Calculated properties

Compound  Space group  Case  Theory  Ionization energy [eV]  measured
(010)-oriented MnSiO3 surface  Pbcn  top layer MnO2, then Mn, from the bulk band edges  HSE06  6.66  -
Na2SnO3  C2/c  (13-3) surface, ending in O over Na2SnO, from the bulk band edges  HSE06  6.43  -
(103)-oriented GeS surface  P4/nmm  top layer S, then Ge and S, from the bulk band edges  r²SCAN+rVV10  4.57  GeS (orthorhombic (GeS-type, Pnma)): ionisation energy = 5.7 eV (photoemission)
CuInSnSe4  I-4  (001) surface, ending in half a plane of Sn over 2 Se, from the bulk band edges  HSE06  5.47  -
(01-15)-oriented Ni4SrO8 surface  R-3m  top layer O, then O and SrNi2, from the bulk band edges  r²SCAN+U  4.59  -
(01-12)-oriented MgS surface  R3m  top layer half a layer of Mg, then S, Mg, S and Mg, from the bulk band edges  r²SCAN  7.33  -
(001)-oriented Zn2P2S6 surface  C2/m  top layer 3 S, then P, from the bulk band edges  r²SCAN+rVV10  6.31  -
(10-1)-oriented C6H12N2O6P2Zn2 surface  P21/c  top layer H, then half a layer of C, N and OH, from the bulk band edges  r²SCAN+rVV10  6.38  -